CrVSe2Te2 (space group P-6m2), -3% (0001) biaxial strain; rev-vdW-DF2; cell length a: 3.261 Å; lattice parameter c: 13.63 Å; mass density: 6.827 g/cm^3; average nearest-neighbor distance: 2.555 Å; shortest center-to-vertex distance in the Se coordination polyhedron: 2.441 Å; maximum distance from Se to its first-shell neighbors: 2.441 Å
Pt3PdGeSi3 (space group Pm), +0.8% biaxial strain in the (001) plane; PBE; cell length a: 5.726 Å; lattice constant b: 3.668 Å; lattice parameter c: 6.020 Å; mass density: 11.15 g/cm^3; average nearest-neighbor distance: 2.457 Å; shortest center-to-vertex distance in the Si coordination polyhedron: 2.427 Å
V2Bi2Al2O9 (space group Pbam); PBE+U; cell length a: 8.060 Å; lattice constant b: 8.448 Å; lattice parameter c: 5.970 Å
NbWV2O8 (space group Cmm2), +2.4% (100) biaxial strain; PBEsol; cell length a: 6.543 Å; lattice constant b: 6.850 Å; lattice parameter c: 5.855 Å; mass density: 6.412 g/cm^3; average nearest-neighbor distance: 1.944 Å; shortest center-to-vertex distance in the V coordination polyhedron: 1.904 Å
Pt3Zn3Sb2 (space group Pmm2), at 4 gigapascals; PBEsol; cell length a: 4.779 Å; lattice constant b: 6.048 Å; lattice parameter c: 4.539 Å; mass density: 12.97 g/cm^3; average nearest-neighbor distance: 2.623 Å; shortest center-to-vertex distance in the Zn coordination polyhedron: 2.561 Å
Sr2RuNbO6 (space group I4/m), -0.75% (001) biaxial strain; PBEsol; cell length a: 5.534 Å; lattice parameter c: 7.988 Å; mass density: 6.315 g/cm^3; average nearest-neighbor distance: 2.102 Å; shortest center-to-vertex distance in the Sr coordination polyhedron: 2.619 Å; maximum distance from Sr to its first-shell neighbors: 2.985 Å
CsInCl4 (space group P42/nmc), -2.25% biaxial strain in the (001) plane; PBEsol; cell length a: 7.025 Å; lattice parameter c: 8.833 Å; mass density: 2.968 g/cm^3; average nearest-neighbor distance: 2.561 Å; shortest center-to-vertex distance in the Cs coordination polyhedron: 3.557 Å; maximum distance from Cs to its first-shell neighbors: 3.557 Å
Sb2PCl (space group P3m1); PBEsol; cell length a: 3.790 Å; lattice parameter c: 23.79 Å; mass density: 5.219 g/cm^3; average nearest-neighbor distance: 2.785 Å; shortest center-to-vertex distance in the P coordination polyhedron: 2.585 Å; maximum distance from P to its first-shell neighbors: 2.637 Å
alpha-cristobalite germania, -0.8% (110) biaxial strain; PBEsol; cell length a: 4.972 Å; lattice parameter c: 7.128 Å; mass density: 3.944 g/cm^3; average nearest-neighbor distance: 1.753 Å; shortest center-to-vertex distance in the O coordination polyhedron: 1.753 Å; maximum distance from O to its first-shell neighbors: 1.756 Å [lab value: unstrained GeO2 (phase not stated): density = 4.28 g/cm³; unstrained GeO2 (α-cristobalite type, P41212): a = 4.99, c = 7.06 Å]
4H-SiC (space group P63mc), +3% biaxial strain in the (0001) plane; PBE; cell length a: 3.187 Å; lattice parameter c: 10.08 Å; mass density: 3.006 g/cm^3; average nearest-neighbor distance: 1.907 Å; shortest center-to-vertex distance in the Si coordination polyhedron: 1.903 Å; maximum distance from Si to its first-shell neighbors: 1.941 Å [lab value: unstrained SiC (4H, P63mc): a = 3.09, c = 10.08 Å (300 K), density = 3.16 g/cm³]
lanthanum gallate (space group Imma), -0.75% uniaxial strain parallel to [001]; PBE; cell length a: 5.550 Å; lattice constant b: 7.891 Å; lattice parameter c: 5.556 Å; mass density: 7.006 g/cm^3; average nearest-neighbor distance: 2.078 Å; shortest center-to-vertex distance in the La coordination polyhedron: 2.376 Å [lab value: unstrained LaGaO3 (perovskite, Pnma): density = 7.208 g/cm³ (from unit-cell volume)]
Rb2SrV2O7 (space group I4/mmm); PBE+U; cell length a: 3.891 Å; lattice parameter c: 22.33 Å
In5AlN6 (space group R3), -3.6% (0001) biaxial strain; PBE; cell length a: 5.847 Å; lattice parameter c: 17.39 Å; mass density: 6.630 g/cm^3; average nearest-neighbor distance: 2.031 Å; shortest center-to-vertex distance in the N coordination polyhedron: 1.899 Å; maximum distance from N to its first-shell neighbors: 2.155 Å
corundum (aluminum oxide), at 5 gigapascals; PBEsol; cell length a: 4.745 Å; lattice parameter c: 12.92 Å; mass density: 4.032 g/cm^3; average nearest-neighbor distance: 1.849 Å; shortest center-to-vertex distance in the O coordination polyhedron: 1.849 Å; maximum distance from O to its first-shell neighbors: 1.961 Å [lab value: Al2O3 (corundum, R-3c) at ambient pressure: density = 4 g/cm³ (298 K); Al2O3 (sapphire, R-3c) at ambient pressure: a = 4.758 Å]
Mn3Fe4Co (space group C2/m), +2% uniaxial strain parallel to [100]; PBEsol (remark: doubtful); cell length a: 8.027 Å; lattice constant b: 5.481 Å; lattice parameter c: 5.638 Å; mass density: 8.482 g/cm^3; average nearest-neighbor distance: 2.416 Å; shortest center-to-vertex distance in the Fe coordination polyhedron: 2.416 Å
PtCu4 (space group R-3m), +1.5% (0001) biaxial strain; r2SCAN; cell length a: 2.676 Å; lattice parameter c: 30.86 Å; mass density: 11.70 g/cm^3; average nearest-neighbor distance: 2.537 Å; shortest center-to-vertex distance in the Cu coordination polyhedron: 2.503 Å; maximum distance from Cu to its first-shell neighbors: 2.676 Å
HfSn3Se8 (space group Pm-3m), at 2 gigapascals; PBEsol; cell length a: 6.617 Å; mass density: 6.687 g/cm^3; average nearest-neighbor distance: 2.776 Å; shortest center-to-vertex distance in the Hf coordination polyhedron: 2.730 Å; maximum distance from Hf to its first-shell neighbors: 2.730 Å; volume strain ε_V: -3.087 %
ordered InP0.4Sb0.6 (space group Imm2), +2% uniaxial strain parallel to [010]; r2SCAN; cell length a: 4.452 Å; lattice constant b: 22.67 Å; lattice parameter c: 6.219 Å; mass density: 5.298 g/cm^3; average nearest-neighbor distance: 2.657 Å; shortest center-to-vertex distance in the P coordination polyhedron: 2.574 Å
GaAlSeS (space group P3m1), +2.4% biaxial strain in the (0001) plane; PBE+D3(BJ); cell length a: 3.746 Å; lattice parameter c: 15.63 Å; mass density: 3.633 g/cm^3; average nearest-neighbor distance: 2.418 Å; shortest center-to-vertex distance in the Se coordination polyhedron: 2.457 Å; maximum distance from Se to its first-shell neighbors: 2.468 Å
titanium monosilicide (space group Cmmm), -1.5% (001) biaxial strain; PBE; cell length a: 3.599 Å; lattice constant b: 4.125 Å; lattice parameter c: 3.859 Å; mass density: 4.403 g/cm^3; average nearest-neighbor distance: 2.638 Å; shortest center-to-vertex distance in the Si coordination polyhedron: 2.638 Å [lab value: unstrained TiSi (orthorhombic, Pnma): density = 4.32 g/cm³ (theoretical density)]
lanthanum oxytelluride (space group I4/mmm), -1% (001) biaxial strain; PBE; cell length a: 4.095 Å; lattice parameter c: 13.29 Å; mass density: 6.518 g/cm^3; average nearest-neighbor distance: 2.622 Å; shortest center-to-vertex distance in the Te coordination polyhedron: 3.580 Å; maximum distance from Te to its first-shell neighbors: 4.540 Å [lab value: unstrained La2O2Te (I4/mmm): a = 4.119, c = 13.085 Å (powder X-ray diffraction)]
ordered W0.5Mo0.5SSe (space group Pm), +4.5% uniaxial strain parallel to [100]; PBE+D3(BJ); cell length a: 5.827 Å; lattice constant b: 3.193 Å; lattice parameter c: 6.399 Å; mass density: 7.324 g/cm^3; average nearest-neighbor distance: 2.449 Å; shortest center-to-vertex distance in the W coordination polyhedron: 2.410 Å
ordered TiSi0.5Ge0.5 (space group C2/m), +2.4% (001) biaxial strain; PBE; cell length a: 4.545 Å; lattice constant b: 3.767 Å; lattice parameter c: 7.442 Å; mass density: 5.154 g/cm^3; average nearest-neighbor distance: 2.621 Å; shortest center-to-vertex distance in the Ti coordination polyhedron: 2.594 Å
ordered Cd0.5Hg0.5Cl2 (space group C2/m); PBE+D3(BJ); cell length a: 11.85 Å; lattice constant b: 3.895 Å; lattice parameter c: 6.761 Å; mass density: 4.930 g/cm^3; average nearest-neighbor distance: 2.666 Å; lattice angle β of the conventional cell: 100.9 deg